* W2Mo3Se10, isolated sheet: LDA IP 5.75 eV
* Hf3S3Se2Te (Cm, #8), isolated sheet, 1 layer thick: r²SCAN-L IP 5.21 eV
* La3Ti2N6(101) surface (I4/mmm, #139), d_slab = 3.9 Å: r²SCAN+SOC (remark: doubtful: it includes the strain energy of another functional's geometry) surface energy σ 1.18 J/m2
* Y2H2ClI3 (P3m1, #156), Cl-site Se (Se_{Cl}), 1-in-4 replacement: r²SCAN+D3(BJ)-ATM total magnetization of the cell 0.911 Bohr magnetons, largest local magnetic moment (spin contribution) 0.427 Bohr magnetons
* Ca2ScO3(001) surface (Immm, #71), d_slab = 14.8 Å: MS0 density of states within about 0.2 eV of the Fermi energy 0.268 states/eV per atom
* La3Pt2NiZnSn2 (Amm2), (010) surface, 12.9 Å film: r²SCAN surface energy σ 1.02 J/m2
* CdZn5S4Te2 (P3m1, #156), Te-site Se (Se_{Te}) (site 1 of 2), 1-in-8 replacement: GGA-PBEsol energy of substitution -0.76 eV
* CuInO3(11-20) surface (R3m, #160), d_slab = 6.8 Å: r²SCAN electron affinity (EA) 5.59 eV
* Ti4SnBiN2(11-20) surface (P-6m2, #187), d_slab = 4.8 Å: HSE12 (remark: doubtful: it includes the strain energy of another functional's geometry) surface energy σ 1.34 J/m2
* Ti5O2(001) surface (C2/c, #15), d_slab = 5.4 Å: r²SCAN surface energy σ 2.13 J/m2
* Ga3Al2P5(100) surface (Imm2, #44), d_slab = 7.7 Å: r²SCAN+D3(BJ)-ATM (remark: doubtful: it includes the strain energy of another functional's geometry) surface energy σ 1.08 J/m2
* Ta2NbMoCo8 (P3m1): r²SCAN density of states within about 0.4 eV of the Fermi energy 1.108 states/eV per atom, spin polarization near EF -27.28 %, largest local magnetic moment (spin contribution) 1.791 Bohr magnetons
* Cu8In3Sn (Cm, #8), neutral vacant In site (Va_{In}) (next to 12 Cu and 4 In), 36-site supercell, all Δμ = 0 relative to the elemental phases: HSE (remark: doubtful: it includes the strain energy of another functional's geometry) formation enthalpy 0.86 eV
* Ta2Rh3(010) surface (Fdd2, #43), d_slab = 13.1 Å: r²SCAN+SOC E_vac − EF 4.47 eV
* RbKNaSb (P-3m1, #164): GGA-PBEsol elastic Debye temperature θD 174.2 K
* KTaO3 (Pm-3m, #221), Ta-site Ga (Ga_{Ta}), 1-in-8 replacement: PET-OMat-S (machine-learned potential) energy of substitution 7.95 eV
* inverse Heusler Mn2CoSb: optPBE-vdW density of states within about 0.4 eV of the Fermi energy 0.836 states/eV per atom, spin polarization near EF 73.64 %, largest local magnetic moment (spin contribution) 3.017 Bohr magnetons
* La2OS2 (Cmc21), (010) surface, 15.3 Å film: MVS calculated Eg (direct) 2.702 eV
* Pb2OF2 (P42/nmc): GGA-PBEsol volume per atom 19.1 Å^3/atom [experimental value: volume = 19.02 Å³/atom (diffraction)]
* Nb2RuPd5 (Pbam, #55), neutral Ru-on-Nb antisite (Ru_{Nb}), 32-site supercell, all Δμ = 0 relative to the elemental phases: r²SCAN formation enthalpy 2.77 eV
* Mg5SSe4 (Immm, #71): r²SCAN calculated energy band gap 2.50 eV
* InGeTe3 (P-31m): r²SCAN+rVV10 formation energy -0.26 eV per atom
* Fe6Pd8CoNi (Cmmm, #65): GGA-PBEsol ρ 10.35 g/cc, average distance from each atom to its closest neighbor 2.633 Å, a-axis lattice constant 5.320 Å, lattice parameter b 14.79 Å, lattice parameter c 5.322 Å, mean Ni–neighbor distance (12 nearest neighbors) 2.640 Å
* Zr2Pt2GaBi(110) surface (I-42d, #122), d_slab = 4.5 Å: GGA-PBEsol E_vac − EF 3.92 eV